First-principles data

r2SCAN+D3(BJ)-ATM gives tetragonal RhPdAs in P4/nmm, No. 129 a calculated E_gap of 0.00 eV.
GGA-PBEsol gives a (111)-oriented cubic NbW surface in Fd-3m, No. 227 (thickness t = 14.8 Å) a density of states N(E) averaged over approximately EF ± 0.2 eV of 0.793 states/eV per atom.
optB88-vdW predicts that a (10-11)-oriented rhombohedral Pd3S2 surface in R32, No. 155 (thickness t = 8.7 Å) has a calculated E_gap of 0.00 eV.
HSE06 hybrid DFT gives a neutral Al-on-Ti antisite (next to 6 Al, 1 Pt and 7 Ru) in Ti2Ru4PtAl3 in R3m (30-atom cell) a density of states N(E) averaged over approximately EF ± 0.4 eV of 0.240 states/eV per atom.
HISS gives a (101)-oriented tetragonal Sc2ZrGa2 surface in P4/mbm, No. 127 (thickness t = 12.3 Å) (remark: doubtful: the cells may differ in a second way, such as a distortion that only some of them made, so their differences needn't come from the stated change) a density of states N(E) averaged over approximately EF ± 0.2 eV of 0.693 states/eV per atom.
HSE06 hybrid DFT gives S_O (next to 2 Mg and 2 V) in orthorhombic MgV2O4 in Imma, No. 74 (1-in-16 replacement) a density of states N(E) averaged over approximately EF ± 0.4 eV of 0.000 states/eV per atom, a net μ_spin per cell of 16 μB and a largest local magnetic moment (spin contribution) of 1.713 μB.
r2SCAN meta-GGA gives Bi_Sn (next to 6 Se) in trigonal Sn2Ge2S3Se5 in P3m1, No. 156 (1-in-6 replacement) (remark: doubtful: it includes the strain energy of another functional's geometry) an energy of substitution of 1.29 eV.
rVV10 gives orthorhombic InGa3Se4 in Pmm2, No. 25 an a of 3.909 Å, a lattice constant b of 16.31 Å and a c of 6.789 Å.
OFR2 gives V_Zr (q = 0) (5-fold site) in hexagonal Zr5Sb3Se in P63/mcm, No. 193 (supercell size: 36 atoms) a density of states N(E) averaged over approximately EF ± 0.4 eV of 0.602 states/eV per atom.
HSE06 hybrid DFT predicts that a (001) film of PbF3 (roughly 9 Å in thickness, outermost F sites occupied by Br) has an electron affinity (EA) of 5.04 eV.
r2SCAN meta-GGA gives Cu_i (q = 0) in trigonal Ag8Cu in P-3m1, No. 164 (supercell size: 36 atoms) a largest displacement of a host atom of 1.367 Å.
GGA-PBEsol gives Ga_Mg (site 1 of 2) in beta-MgMoO4 in C2/m, No. 12 (1-in-8 replacement) a net μ_spin per cell of 0.936 μB and a largest local magnetic moment (spin contribution) of 0.082 μB.
r2SCAN meta-GGA predicts that tetragonal Zr4NbZn5 in P4/mmm, No. 123 has a density of states N(E) averaged over approximately EF ± 0.2 eV of 0.470 states/eV per atom.
rev-vdW-DF2 predicts that a sheet of α-SnSe in Pnma, No. 62 (number of layers: 3) has an electron affinity (EA) of 3.84 eV. Measurements on SnSe (orthorhombic (GeS-type, Pnma)) find an electron affinity of 4.03 eV ((100) face, photoemission plus optical absorption).
GGA-PBEsol predicts that Al_Ni in cubic V3Ni in Pm-3n, No. 223 (1-in-8 replacement) has an energy of substitution of 0.10 eV.
SOGGA predicts that H_i (q = 0) in monoclinic MnAlB in C2/m, No. 12 (supercell size: 36 atoms, reference: pure elements) (remark: doubtful: it includes the strain energy of another functional's geometry) has an energy of formation of 0.23 eV.
r2SCAN+SOC predicts that Ti_V in L12 VRh3 (25% Ti doping) has a density of states N(E) averaged over approximately EF ± 0.4 eV of 0.666 states/eV per atom.
HSE06 hybrid DFT predicts that a (010)-oriented monoclinic Mg2Cd3S2Se3 surface in Cm, No. 8 (thickness t = 6.3 Å) has a calculated E_gap of 3.00 eV.
SevenNet-l3i5 (machine-learned potential) predicts that a (101)-oriented tetragonal Ti5Co4Cu surface in P4/mmm, No. 123 (thickness t = 11.5 Å) has an E_surf of 1.72 J m⁻².
MACE-MPA-0 (machine-learned potential) gives V_Al (q = 0) (site 1 of 8) in monoclinic Al8P2As3Sb3 in Cm, No. 8 (supercell size: 32 atoms, reference: pure elements) an energy of formation of 1.93 eV.
HSE06 hybrid DFT gives the (001) surface of triclinic IrTe2 in P-1 (8.5 Å film) a density of states N(E) averaged over approximately EF ± 0.2 eV of 0.556 states/eV per atom.
HISS predicts that Si_Ge in cubic V6SnGe in Pm-3, No. 200 (1-in-4 replacement) has a density of states N(E) averaged over approximately EF ± 0.4 eV of 0.758 states/eV per atom.
r2SCAN meta-GGA predicts that monoclinic Ti6VFe2Pt3N3 in C2/m, No. 12 has a net spin moment of 0.41 μB/atom.
GGA-PBEsol predicts that V_Te (q = 0) in orthorhombic MgTe in Imm2, No. 44 (biaxially strained by +0.5% in the (110) plane, supercell of 32 atoms, magnesium-rich) has an energy of formation of 1.82 eV.
r2SCAN+D3(BJ)-ATM gives a neutral Mg vacancy in MgAl4O7 in C2/c (48-atom cell, from the pure elements) (remark: doubtful: it includes the strain energy of another functional's geometry) an energy of formation of 10.65 eV.
HISS predicts that a (001)-oriented orthorhombic MnNi5Zn6 surface in Immm, No. 71 (thickness t = 11.3 Å) has a calculated E_gap of 0.00 eV.
GGA-PBEsol gives Re_Pd in L12 Pd3Sn (1-in-24 replacement) an energy of substitution of 2.76 eV.
r2SCAN+D3(BJ) predicts that rhombohedral YSc2Pd4In in R-3m, No. 166 has a V/N of 18.2 Å^3/atom.
DFT-LDA gives Zn_Mg (site 2 of 3) in tetragonal Ba2Mg4InGa3 in P-4m2, No. 115 (1-in-16 replacement) a density of states N(E) averaged over approximately EF ± 0.4 eV of 0.619 states/eV per atom.
TM predicts that Se_S (site 2 of 6) in triclinic AgP2BiS6 in P-1, No. 2 (1-in-24 replacement) (remark: doubtful: it includes the strain energy of another functional's geometry) has an energy of substitution of 0.29 eV.
DFT-LDA predicts that TiTe4 in P4/mcc has a density of states N(E) averaged over approximately EF ± 0.4 eV of 0.318 states/eV per atom.
HSE12s gives a (010)-oriented orthorhombic La5IrGa2 surface in Pbam, No. 55 (thickness t = 18.1 Å) (remark: doubtful: it includes the strain energy of another functional's geometry) an E_surf of 0.83 J m⁻².